crystal, space group, case, functional, average volume per atom [A^3/atom], expt.
orthorhombic cobalt monogermanide (CoGe), No. 62, no spin, DFT-r2SCAN, 12.8, -
cubic Li2RhAs, No. 216, -, DFT-r2SCAN, 13.0, -
tetragonal CsMn2P2, No. 139, -, DFT-r2SCAN, 24.5, volume = 23.87 Å³/atom (diffraction)
monoclinic Cs3AgAu2Sb2, No. 12, -, DFT-HSE06, 38.5, -
orthorhombic NbRhP, No. 62, -, DFT-r2SCAN, 14.2, -
trigonal K2NaAlAs2O6, No. 164, -, DFT-r2SCAN, 13.7, -
Mn3HF5, Pmn21, -, DFT-r2SCAN, 12.5, -
Ho5Tl3, Pnma, -, DFT-r2SCAN, 28.4, -